Calculated properties

HSE06@PBE gives the (100) surface of ZnCl2 in Pna21 (12.8 Å film) a CBM depth below vacuum of 3.46 eV.

HSE06 predicts that AlGa5PAs2Sb3 in Pm (remark: doubtful: the step to a band edge, which was taken from another method's bands, may not hold here) has a calculated VBM–CBM gap of 0.61 eV.

PBE+D3(BJ) predicts that a sheet of WMo2ReS8 in Pm (2 layers) has a cleavage energy E_cl of 0.60 J/m^2.

PBE predicts that RuCoAl4 (11-20) in R-3m (t_film = 6.1 Å) has a surface energy per unit area of 1.44 J/m^2.

PBEsol predicts that Hg2Zn3S5 (11-20) in R3m (t_film = 3.9 Å) has a CBM depth below vacuum of 3.88 eV.

r2SCAN gives Hf2GaSb3 in P-4m2 a length of lattice vector a of 3.906 Å and a c lattice constant of 8.677 Å. When it is measured, a = 3.898, c = 8.627 Å (X-ray powder diffraction).

SevenNet-0 (machine-learned potential) gives Co2Ni in P-3m1 (remark: without LO-TO splitting) a top zone-centre optical mode of 270 cm^-1.

MACE-MPA-0 (machine-learned potential) predicts that Sn3STe2 in P-3m1 has a bulk elastic modulus of 42 GPa.